First-principles data

crystal; symmetry; system; theory; calculated band gap [eV]; experiment
ordered Ga₀.₂Al₀.₈As(010) surface; No. 8; 8.0-Å-thick slab; HSE06@PBE; 1.85; -
2H-tungsten disulfide; No. 194; -; r2SCAN+rVV10; 1.13; band gap = 1.35 eV (2H)
Y2O3; P-421c; -; optB88-vdW; 3.45; Y2O3 (Ia-3): band gap = 5.6 eV (approximate value)
RuCoAl₂; No. 123; -; PBE; 0.00; -
ordered Hf₀.₅Zr₀.₅SSe; No. 12; 2D sheet, layer count 2; PBE+D3(BJ); 0.39; -
Ge₂BiSb₃Te₈; No. 6; 2D sheet, thickness 1 layer; HSE06@PBE; 0.69; -
ordered InP₀.₅As₀.₂₅Sb₀.₂₅; No. 6; -; PBE; 0.00; -
MoGeSi(100) surface; No. 107; 11.5-Å-thick slab; PBEsol; 0.00; -
wurtzite indium nitride; No. 186; -; HSE06; 0.76; band gap = 0.7 eV (wurtzite, 298 K, approximate)
ordered In₀.₅Ga₀.₅As₀.₅Sb₀.₅(100) surface; No. 25; 10.9-Å-thick slab; LDA; 0.34; -
BaPI; No. 9; -; PBE; 0.24; -
Mg₂CdO₃; No. 71; -; rVV10; 1.75; -
Na3LiV4O12; C2; -; WC; 3.07; -
FeRuZnGe; No. 139; -; PBE; 0.00; -
ordered Ge₀.₅Sn₀.₅O₂(010) surface; No. 65; 10.0-Å-thick slab; HSE06@PBE; 2.54; -
Ga₃As₂Sb; No. 44; -; r²SCAN; 0.50; -
1T-SnSe2; P-3m1; -; HSEsol; 0.90; band gap = 1.0 eV (1T layered hexagonal (trigonal), optical absorption)
GeSiN₂O(010) surface; No. 9; 8.6-Å-thick slab; HSE06@PBE; 3.61; -
ZnCdCu2F8; I422; -; PBEsol+U; 2.77; -
In₃AsSb₂(010) surface; No. 44; 6.9-Å-thick slab; PBE+D3; 0.41; -
Pt₃PdBi₈(0001) surface; No. 148; 7.8-Å-thick slab; PBE; 0.00; -
InGa₂PSb₂; No. 44; -; LAK; 0.36; -
zirconium carbide; -; (001) thin film, ca. 9 Å thick, outermost zirconium exchanged for molybdenum; revPBE; 0.00; -
bcc gold(111) surface; -; 17.8-Å-thick slab; PBEsol; 0.00; bulk Au (Fm-3m): band gap = 0 eV (a metal, no gap)